Computed values

| Crystal | Space group | Case | Method | Mean atomic volume [Å3/atom] | experiment |
|---|---|---|---|---|---|
| MnPtNi2 | Pmm2 | - | SevenNet-0 (machine-learned potential) | 13 | - |
| Al4P2AsSb | Cm | - | DFT (LDA) | 23 | - |
| PbHgS2 | R3m | at 3 GPa | PBE+D3(BJ) | 22 | - |
| SrBaZr2O6 | Fm-3m | - | DFT (PBE) | 15 | - |
| Ga7As6Sb | I-4m2 | - | GFN1-xTB (tight binding) | 25 | - |
| RbNb2O5 | Cmmm | (001) biaxial strain, ε = -2.25% | rev-vdW-DF2 | 12 | - |
| IrRhAl6 | P-6m2 | - | DFT (r2SCAN) | 14 | - |
| Co2PtPd | Cmmm | +1% [001] uniaxial strain | DFT (PBE) | 13 | - |
| ordered Ge0.5Si2.5N4 | Pm | (001) biaxial strain, ε = -2% | PET-OMAD-S+D3(BJ) (machine-learned potential) | 10 | - |
| BAs | P63/mmc | -0.5% biaxial strain in the (0001) plane | r2SCAN+rVV10 | 18 | unstrained BAs (F-43m): volume 13.63 Å³/atom (diffraction) |
| Cs2YAgF6 | Fm-3m | - | WC | 19 | - |
| cubic perovskite SZO | - | at 7.5 gigapascals | PET-OMat-S (machine-learned potential) | 14 | SrZrO3 (Pnma) at ambient pressure: volume 13.79 Å³/atom (diffraction) |
| Al3NbC4 | Cmmm | - | DFT (r2SCAN) | 10 | - |
| LiPbSn | P63/mmc | - | DFT (PBEsol) | 26 | - |
| ScNbSi2 | Pmc21 | - | PET-OMat-S (machine-learned potential) | 16 | - |
| Hf3TaFe8 | P3m1 | - | DFT (PBE) | 14 | - |